Formula & Symmetry & Case & experimental value & Functional & Remark & Highest Γ-point phonon frequency [1/cm] \\
\hline
manganese iron nitride (MnFe$_7$N$_2$) & I4/mmm & - & - & r2SCAN meta-GGA & not the ground state; without LO-TO splitting & 729 \\
CaGa2Se2Te2 & Cccm & - & - & HISS & without LO-TO splitting & 282 \\
PtPd5GeSi2 & Amm2 & - & - & DFT (PBEsol) & without LO-TO splitting & 383 \\
copper silver chloride (Cu$_3$AgCl$_4$) & I$\bar{4}$2m & (001) in-plane biaxial strain of -1.6% & - & r2SCAN meta-GGA & without LO-TO splitting & 245 \\
intermetallic Mo$_2$PtCu & Pmm2 & - & - & DFT (PBEsol) & without LO-TO splitting & 238 \\
HfZrSbN & P$\bar{6}$m2 & - & - & DFT (PBEsol) & without LO-TO splitting & 499 \\
ordered GaP$_{0.2}$As$_{0.6}$Sb$_{0.2}$ & R3m & - & - & DFT (PBEsol) & without LO-TO splitting & 348 \\
GaAlNAs & P$\bar{4}$m2 & - & - & HSE06 hybrid DFT & without LO-TO splitting & 576 \\
hcp Ir & P63/mmc & +3.6% biaxial strain in the (11-20) plane & - & HSE06 hybrid DFT & without LO-TO splitting & 139 \\
chalcostibite CuSbS$_2$ & Pnma & under 6 GPa pressure & CuSbS2 (orthorhombic chalcostibite, Pnma): highest zone-centre phonon = 332 cm⁻¹ (film, Raman spectroscopy) & r2SCAN meta-GGA & without LO-TO splitting & 379 \\
sodium thallium indium chloride (NaTlIn$_2$Cl$_4$) & P2/m & - & - & SevenNet-0 (machine-learned potential) & without LO-TO splitting & 168 \\
Ba$_2$CuO$_2$F & R$\bar{3}$m & (0001) in-plane biaxial strain of +1% & - & r²SCAN+D3(BJ)-ATM & without LO-TO splitting & 642 \\
SbNO & Cc & +1% biaxial strain in the (001) plane & - & BEEF-vdW & without LO-TO splitting & 812 \\
intermetallic ZnNbCu$_4$ & F$\bar{4}$3m & - & - & DFT (PBEsol) & without LO-TO splitting & 380 \\
platinum sulfide (PtS) & P4$_2$/mmc & - & - & HSE06 hybrid DFT & without LO-TO splitting & 481 \\
scandium copper sulfide (ScCuS$_2$) & P3m1 & - & - & r2SCAN meta-GGA & without LO-TO splitting & 371 \\
Cd5ZnSSe5 & R3 & -1% biaxial strain in the (0001) plane & - & DFT (PBEsol) & without LO-TO splitting & 275 \\
2H-SiC & - & +1% [11$\bar{2}$0] uniaxial strain & unstrained SiC (3C (zinc blende), F-43m): highest zone-centre phonon = 797.5 cm⁻¹ (292 K, FTIR reflectance) & r2SCAN meta-GGA & without LO-TO splitting & 844 \\
ordered GaP$_{0.2}$As$_{0.8}$ & I$\bar{4}$m2 & - & - & GFN1-xTB (tight binding) & without LO-TO splitting & 313 \\
La2Rh2Ag & P2/m & - & - & DFT (PBEsol) & doubtful: it relaxed to a cell whose proportions differ from the given one's by over 8%; without LO-TO splitting & 170 \\
Ga$_2$AlB$_2$P$_5$ & Cm & - & - & DFT (PBEsol) & without LO-TO splitting & 686 \\
HfMoS$_2$Te$_2$ & P$\bar{6}$m2 & - & - & rev-vdW-DF2 & without LO-TO splitting & 365 \\
strontium cadmium bismuth fluoride (SrCdBiF) & P4/nmm & +2% [110] uniaxial strain & - & PET-OMat-S (machine-learned potential) & without LO-TO splitting & 214 \\
TaNbCS$_2$ & C2/m & - & - & rVV10 & without LO-TO splitting & 586 \\
InSbSSe$_2$ & P3m1 & sheared by +1.5% between the [11$\bar{2}$0] and [1$\bar{1}$00] axes & - & DFT-LDA & without LO-TO splitting & 226 \\
ordered Sc$_{0.25}$In$_{0.25}$Al$_{0.5}$N & P$\bar{4}$m2 & under 5 GPa pressure & - & SevenNet-0 (machine-learned potential) & without LO-TO splitting & 724 \\
SrAlGaB$_2$O$_7$ & R3 & (0001) in-plane biaxial strain of +3%, no out-of-plane cell relaxation & - & HSE06 hybrid DFT & without LO-TO splitting & 1245 \\
Cs$_2$Ga$_2$As$_2$O & C2/m & sheared by +6.75% between the [100] and [010] axes & - & PBE0 & without LO-TO splitting & 648 \\
Au2In2Sb & P-3m1 & -3% uniaxial strain along [11-20] & - & DFT (PBEsol) & without LO-TO splitting & 142 \\
ordered In$_{0.6}$Ga$_{0.4}$As$_{0.2}$Sb$_{0.8}$ & R3m & under uniaxial strain of -2.25% in the [0001] direction, other dimensions fixed & - & r2SCAN meta-GGA & without LO-TO splitting & 249 \\
Au$_3$SF$_2$ & Immm & under uniaxial strain of +2.4% in the [100] direction, other dimensions fixed & - & HSE06+D3(BJ) & without LO-TO splitting & 367 \\
Ga$_2$Al$_5$P$_4$Bi$_3$ & R3m & - & - & r2SCAN meta-GGA & without LO-TO splitting & 438 \\